Calculations on BeMgC (P4/nmm, #129) with r2SCAN+rVV10 yield a calculated direct gap E_g^dir of 2.13 eV.
Calculations on TcOsI4Cl2 (C2/m, #12) with r2SCAN+rVV10 yield a calculated direct gap E_g^dir of 0.32 eV.
With HSE, we obtain for Cu2Ti2O5 (C2/m) a calculated direct gap E_g^dir of 2.46 eV, a mass per unit volume of 4.70 g cm⁻³ and an energy relative to competing phases of 28 meV per atom.
In experiments on Ge2SeS (alloy, Pnma), the smallest direct gap is 1.38 eV (polarised absorption and photoreflectance). Calculations on Ge2SeS (P6_3mc, #186) with HSE yield a calculated direct gap E_g^dir of 0.87 eV.
Measurements on KSbS2 (C2/c) find a band gap of 1.67 eV (polycrystal, 300 K, database entry flagged as not calculated). Calculations on KSbS2 (C2/c) with HSE yield a calculated direct gap E_g^dir of 2.25 eV.
Calculations on NaVP2S6 (P2/c) with r²SCAN yield a calculated direct gap E_g^dir of 0.89 eV.
Calculations on HfIn2Br6 (Fm-3m, #225) with HSE yield a calculated direct gap E_g^dir of 3.95 eV.
Calculations on LiCs2P (P6_3/mmc, #194) with HSE yield a calculated direct gap E_g^dir of 0.89 eV.
With r2SCANh, we obtain for ZnK3PH2 (Imm2, #44) a calculated direct gap E_g^dir of 1.64 eV and a mass per unit volume of 1.96 g cm⁻³.
With HSE, we obtain for BaLi4KSb3 (P4/mmm, #123) a calculated direct gap E_g^dir of 0.70 eV.
With HSE, we obtain for SnCdCu2Te4 (Pmn2_1, #31) a calculated direct gap E_g^dir of 0.76 eV.
Calculations on cubic perovskite CaCsBr3 (Pm-3m, #221) with GGA-PBE yield a calculated direct gap E_g^dir of 4.64 eV.
Calculations on SnRbF3 (R3m, #160) with HSE yield a calculated direct gap E_g^dir of 4.65 eV.
With r²SCAN, we obtain for LuLiO2 (R-3m, #166) a calculated direct gap E_g^dir of 5.20 eV.
Calculations on PtSeI (P-1, #2) with HSE yield a calculated direct gap E_g^dir of 0.84 eV.
Calculations on K3Na(NO3)4 (R-3) with r2SCANh yield a calculated direct gap E_g^dir of 3.87 eV, a mass per unit volume of 2.14 g cm⁻³ and an energy relative to competing phases of 17 meV per atom.
With r²SCAN, we obtain for VMgTlO4 (P31c, #159) a calculated direct gap E_g^dir of 3.80 eV.
With HSE, we obtain for AuK2As (Cmcm, #63) a calculated direct gap E_g^dir of 1.57 eV.
Calculations on MnCd4S5 (R3m, #160) with r²SCAN yield a calculated direct gap E_g^dir of 1.52 eV.
When CuAsS (lautite, Pna21) is measured, the density is 4.9 g/cm³. With HSEsol, we obtain for lautite (CuAsS) (Pnma, #62) a calculated direct gap E_g^dir of 0.83 eV, a mass per unit volume of 4.98 g cm⁻³ and an energy relative to competing phases of -41 meV per atom.
Calculations on AgLi2NaO2 (Ibam, #72) with HSE yield a calculated direct gap E_g^dir of 3.10 eV.
With HSE, we obtain for PbZrF8 (P422) a calculated direct gap E_g^dir of 4.41 eV.
Calculations on Ti2TlF7 (I4/mmm, #139) with HSE yield a calculated direct gap E_g^dir of 3.62 eV.
Calculations on Mn4TaAs4F (I-4, #82) with HSE yield a calculated direct gap E_g^dir of 1.83 eV.